Simulation summary

| Crystal | Symmetry | System | Functional | Remark | Result | measured |
|---|---|---|---|---|---|---|
| Ag12In3Bi | Im-3m | uniaxial strain ∥ [001]: -2.4% | DFT (r2SCAN) | doubtful: the k-mesh, or the interpolation on it, may be too coarse | D(E) averaged from about 0.4 eV below to about 0.4 eV above EF 0.297 states/eV per atom | - |
| SnPTe3 | Pm | Pm ordered phase, 50% dissimilar pairs | WC | - | D(E) averaged from about 0.4 eV below to about 0.4 eV above EF 0.336 states/eV per atom | - |
| KCO2H | Cmcm | - | DFT (PBEsol) | - | formation energy -1.33 eV/atom | formation enthalpy -679.7 kJ/mol (298.15 K, critically evaluated thermochemical data) |
| GeHfO3 | Pm-3m | - | HSE06+BSE | - | index of refraction at 589 nm (excitons included) 3.012 | - |
| Zn2PN3 | Cmc21 | +2% biaxial strain in the (001) plane, other dimensions held | DSH | - | calculated minimum direct band gap 5.145 eV | - |
| TiNb4Mo | F-43m | - | DFT (PBEsol) | - | volume 17.7 Å³ per atom | - |
| CaHgPH | R-3m | - | DFT (r2SCAN) | without LO-TO splitting | highest-frequency Γ mode without LO–TO splitting 1185 cm^-1 | - |
| Al4B3N6P | R3m | - | DFT (r2SCAN) | - | CBM effective mass 0.55 m₀ | - |